Formula  Space group  Case  Theory  Remark  Highest zone-center phonon frequency [cm-1]  experiment
ordered AlSb0.25As0.75  P-43m  -  rSCAN  without LO-TO splitting  394  -
ordered ZnSe0.5Te0.5  P2  -  MACE-MPA-0 (machine-learned potential)  without LO-TO splitting  201  -
WZrS4  I-4  -  MACE-MPA-0 (machine-learned potential)  without LO-TO splitting  376  -
Al2PBi  R-3m  at the lattice parameters of Al2PSb  SevenNet-l3i5 (machine-learned potential)  without LO-TO splitting  284  -
Zr-W compound ZrW2  Fd-3m  -  MACE-MPA-0 (machine-learned potential)  without LO-TO splitting  188  -
scandium bismuth iron oxide (ScBi2FeO6)  R3  -  DFT-PBEsol  not the ground state; without LO-TO splitting  633  -
MgScS2I  I-4m2  on the lattice of MgScSe2I  DFT-PBEsol  without LO-TO splitting  299  -
Na2HCl  R-3m  -  PBEsol+D3(BJ)  without LO-TO splitting  706  -
strontium hafnium tin oxide (Sr2HfSnO6)  Fm-3m  external pressure of 6 GPa  MACE-MPA-0 (machine-learned potential)  without LO-TO splitting  844  -
hexagonal H2CdO2  -  -0.8% (0001) biaxial strain  DFT (LDA)  without LO-TO splitting  3502  unstrained H2CdO2 (P-3m1): highest zone-centre phonon 3607 cm⁻¹ (powder, infrared absorption)
InGaAlP3  P3m1  +4.5% shear strain between [0001] and [11-20]  DFT-PBE  without LO-TO splitting  421  -
lead cobalt cadmium oxide (Pb2CoCdO4)  P4/mmm  -  MACE-MPA-0 (machine-learned potential)  without LO-TO splitting  565  -
B1 hafnium nitride  -  -  PET-OMat-S (machine-learned potential)  without LO-TO splitting  474  -
AlTaO4  Cmmm  +2% biaxial strain in the (100) plane, other dimensions held  DFT-PBE  without LO-TO splitting  795  -
magnesium cadmium zinc oxide (MgCdZn4O6)  R3  -  CHGNet 0.3.0 (machine-learned potential)  without LO-TO splitting  506  -
L12 Ru3Nb  -  external pressure of 10 GPa  optB88-vdW  without LO-TO splitting  218  -